First-principles data

At the HSE06+D3(BJ) level, a Sn_Sb center (site 2 of 2) in SbS2 (space group No. 12) (substitution level 1/12) shows a calculated max. energy gap near EF of 1.350 eV and a calculated energy gap between occupied and unoccupied states of 0.000 eV.

At the r²SCAN-L level, the calcium copper tin oxide CaCu3Sn4O12 (space group No. 204) shows a calculated max. energy gap near EF of 1.306 eV and a calculated energy gap between occupied and unoccupied states of 1.306 eV.

At the LDA level, a Bi_Ti center in K2HTiF7 (space group No. 11) (substitution level 1/4) shows a calculated max. energy gap near EF of 2.777 eV and a calculated energy gap between occupied and unoccupied states of 0.462 eV.

According to PBEsol, a Ru_Ge center in Bi2Ge3O9 (space group No. 176) (substitution level 1/6) (remark: doubtful) has a calculated max. energy gap near EF of 1.322 eV.

According to LDA, Na2Li2HfO4 (space group C2/m) has a calculated max. energy gap near EF of 3.304 eV and a calculated energy gap between occupied and unoccupied states of 3.304 eV.

At the GAM level, a V_Sc^× center (site 1 of 2) in yttrium scandium indium nitride Y2Sc3In3N8 (space group No. 35) (32-atom supercell) shows a calculated max. energy gap near EF of 1.501 eV and a calculated energy gap between occupied and unoccupied states of 0.000 eV.

At the HSE06 level, an O_i^× center in cesium potassium sulfide CsKS (space group No. 129) (24-atom supercell) shows a calculated max. energy gap near EF of 3.273 eV and a calculated energy gap between occupied and unoccupied states of 3.273 eV.

According to mTASK, a Hg_B center in Ga3BAs4 (space group No. 1) (substitution level 1/4) has a calculated max. energy gap near EF of 1.277 eV and a calculated energy gap between occupied and unoccupied states of 0.000 eV.

According to HSE06, Ta substituting for Zn in wurtzite ZnSe (space group P63mc) (1 in 24) (remark: doubtful) has a calculated max. energy gap near EF of 1.338 eV. As measured, undoped ZnSe (wurtzite, P63mc) has a band gap of 2.8 eV (300 K, direct).

According to RS-DDH, a neutral O vacancy (site 2 of 4) in VP2O7 (space group P1) (40-atom cell) has a calculated max. energy gap near EF of 5.558 eV, a calculated energy gap between occupied and unoccupied states of 5.558 eV, a total magnetization of the cell of 4 Bohr magnetons and a largest local magnetic moment (spin contribution) of 0.795 Bohr magnetons.

At the PBEsol0 level, P substituting for Mg in MgTe (space group F-43m) (1 in 16) shows a calculated max. energy gap near EF of 1.964 eV, a calculated energy gap between occupied and unoccupied states of 1.964 eV, a total magnetization of the cell of 1 Bohr magnetons and a largest local magnetic moment (spin contribution) of 0.282 Bohr magnetons. When undoped MgTe (F-43m) is measured, the band gap is 3.5 eV (quoted in the Experimental column of Table 1).

At the HSE06 level, the iron tantalum oxide FeTa2O6 (space group No. 12) (remark: doubtful) shows a calculated max. energy gap near EF of 3.094 eV.

At the r²SCAN level, the magnesium beryllium zinc oxide MgBeZn2O4 (space group No. 121) shows a calculated max. energy gap near EF of 2.765 eV and a calculated energy gap between occupied and unoccupied states of 2.765 eV.

According to HSE06, a V_Ga^× center in GaAlBN3 (space group No. 4) (36-atom supercell) has a calculated max. energy gap near EF of 3.097 eV, a calculated energy gap between occupied and unoccupied states of 0.558 eV, a total magnetization of the cell of 3 Bohr magnetons and a largest local magnetic moment (spin contribution) of 0.529 Bohr magnetons.

At the r²SCAN+rVV10 level, A-type Y2O3 (space group P-3m1) shows a calculated max. energy gap near EF of 4.663 eV and a calculated energy gap between occupied and unoccupied states of 4.663 eV. Measurements on Y2O3 (cubic, Ia-3) find a band gap of 5.6 eV.

According to rVV10, Pb2Cd2S3Se (space group No. 166) has a calculated max. energy gap near EF of 0.549 eV and a calculated energy gap between occupied and unoccupied states of 0.549 eV.